Computed values

Cs2LiSb (space group Cmcm) by PBEsol (remark: doubtful) → reciprocal of the direction-averaged inverse hole effective mass 1.931 mₑ
Hf2TaSe3Te3 (space group P3m1), neutral Te self-interstitial (Te_i), 36 atoms per supercell by rVV10 (remark: doubtful: a reported test of magnetic order or of stability may not show what is said of it) → density of states within about 0.4 eV of the Fermi energy 0.344 states/eV per atom
Fe2GeSi (space group P4/mmm) by PBEsol → mean atomic volume 10.9 Å³/atom
ordered W0.5Mo0.5S2 (space group Cmm2), two-dimensional crystal, 3-layer by r²SCAN+D3(BJ) → calculated minimum direct band gap 1.817 eV; vs lab value: bulk W0.5Mo0.5S2 (alloy, 2H, P63/mmc): smallest direct gap = 1.94 eV (80 K, reflectance spectroscopy)
GeC (space group P3m1), Sb substituting for Ge (site 5 of 5), 5% Sb by PBEsol → calculated widest DOS gap near the Fermi level E_F 1.664 eV, calculated energy gap between occupied and unoccupied states 0.000 eV
fergusonite yttrium niobate (space group C2/c), Nb-site Al (AlNb), site fraction 1/4 by vdW-DF2 → total spin magnetic moment of the cell 2 Bohr magnetons, maximum site-projected spin moment 0.495 Bohr magnetons
MgHfN2 (space group Fdd2) by PBEsol (remark: doubtful: it relaxed to a cell whose proportions differ from the given one's by over 8%) → mean atomic volume 13.9 Å³/atom
Pd5Te (space group C2/m), (110) face, film thickness 9.2 Å by HSEsol (remark: doubtful: it includes the strain energy of another functional's geometry) → surface energy γ 1.24 J m-2
Ag3PSe4 (space group Pmn21), P-site Ni (NiP), site fraction 1/4 by PBEsol → energy of substitution 0.91 eV
ScGeTe3, Te-site Se (SeTe) (next to 3 Ge and 3 Sc) in a sheet, site fraction 1/12 by HSE06 → density of states within about 0.4 eV of the Fermi energy 0.315 states/eV per atom
Pb4SeTe3 (space group C2/m), neutral Pb vacancy (site 2 of 5), 48-atom cell, from the pure elements by r2SCAN → energy of formation 2.26 eV
Zr5S2 (space group C2/c), (001) surface, 6.4 Å film by r2SCAN → density of states within about 0.2 eV of the Fermi energy 0.741 states/eV per atom
geikielite (magnesium titanate), Mg-site Lu (LuMg), site fraction 1/8 by SevenNet-0+D3(BJ) (machine-learned potential) → energy of substitution -1.82 eV
Zr8Zn3CdO2 (space group P1) by r2SCAN → formation enthalpy -0.98 eV per atom
Sb4SeTe5 (space group R3m), P substituting for Se, 1 in 4 by r²SCAN+D3(BJ) → energy of substitution 1.14 eV
In5AlP5Sb (space group P3m1), P-site Si (SiP) (site 2 of 5), site fraction 1/15 by PBEsol → energy of substitution 1.45 eV
TiTa2NbC4 (space group P4/mmm), (110) face, film thickness 6.6 Å by r2SCAN → mean NN distance 2.136 Å, slab thickness between the outermost nuclei 4.631 Å, shortest interatomic distance d_min 2.075 Å
Ga2Al2BAs5 (space group R3m), (11-20) face, film thickness 3.9 Å by PBEsol → calculated E_g 1.52 eV
Mg6Ag5Sn (space group C2/m), neutral Ag vacancy (site 3 of 3), 24-atom cell, from the pure elements by MS-B86bl (remark: doubtful: it includes the strain energy of another functional's geometry) → energy of formation 0.76 eV
Sc2CrF8 (space group C2/m), (110) face, film thickness 5.1 Å by HISS → calculated E_g 5.98 eV
LaZnAsN (space group R3m), (11-20) surface, 7.9 Å film by mBEEF → vacuum work function 4.12 eV
La3AuAg3 (space group Imm2), (010) face, film thickness 9.4 Å by HSE03 (remark: doubtful: it includes the strain energy of another functional's geometry) → surface energy γ 0.89 J m-2
Cs2CaCdI6 (space group P-3m1), (10-10) face, film thickness 7.1 Å by PBEsol+D3(BJ) → CBM depth below vacuum 2.85 eV
Cu2SiSe4 (space group I-42m), neutral Cu monovacancy (VCu), supercell size: 35 atoms, reference: pure elements by LDA (remark: doubtful: it includes the strain energy of another functional's geometry) → energy of formation 1.48 eV
CsBr2 (space group I4/mmm), (100) face, film thickness 12.2 Å by MS2 (remark: doubtful: it includes the strain energy of another functional's geometry) → surface energy γ 0.21 J m-2
Y3NiZn2Al3 (space group P-62m), neutral He in an interstitial position (He_i), 27 atoms per supercell by HSE06 → density of states within about 0.4 eV of the Fermi energy 0.432 states/eV per atom
BaLaNO (space group R3m) by HISS → calculated minimum direct band gap 2.300 eV
CaAgSb (space group Pnma) by HSE06 (remark: doubtful: it includes the strain energy of another functional's geometry) → formation enthalpy -0.78 eV per atom
PdAl (space group P213) by PBEsol (remark: doubtful) → density of states within about 0.2 eV of the Fermi energy 0.248 states/eV per atom
Ga3P2As (space group Pmn21), As-site Si (SiAs), site fraction 1/4 by SOGGA → calculated widest DOS gap near the Fermi level E_F 0.688 eV, calculated energy gap between occupied and unoccupied states 0.000 eV
YFBr2, neutral Y vacancy in a sheet, 36-atom cell by AM05 → total spin magnetic moment of the cell 1 Bohr magnetons, maximum site-projected spin moment 0.247 Bohr magnetons
Sc2ZrAl6 (space group P6/mmm), (10-10) surface, 19.9 Å film by r2SCAN → mean NN distance 2.718 Å, slab thickness between the outermost nuclei 18.05 Å, shortest interatomic distance d_min 2.562 Å